compound & symmetry & case & functional & remark & E$_f$ [eV per atom] & lab value \\
\hline
ZrAlB4 & Pmma & 2 + 2 superlattice & r2SCAN meta-GGA & - & -0.48 & - \\
Ni$_3$PdZn$_4$As$_4$ & P-43m, No. 215 & - & HSE06 hybrid DFT & - & -0.32 & - \\
MgYPt$_2$Al$_2$ & P-3m1, No. 164 & - & HSE06 hybrid DFT & doubtful: it includes the strain energy of another functional's geometry & -1.10 & - \\
ordered LiGa$_{0.5}$Al$_{0.5}$O$_2$ & I-4, No. 82 & - & TM & - & -2.42 & - \\
orthorhombic BaSi$_2$ & - & - & DFT (PBEsol) & - & -0.40 & formation enthalpy = -140 kJ/mol (powder, Knudsen effusion vapour pressures) \\
SrAl$_2$C$_2$ & P-3m1, No. 164 & - & PET-OMAD-S (machine-learned potential) & - & -0.12 & - \\
Ag$_2$AuCu$_5$ & Cmmm, No. 65 & - & PET-MAD-S 1.6 (machine-learned potential) & - & 0.07 & - \\
SrZn$_2$Ga$_3$ & P6/mmm, No. 191 & - & PET-OMat-S (machine-learned potential) & - & -0.26 & - \\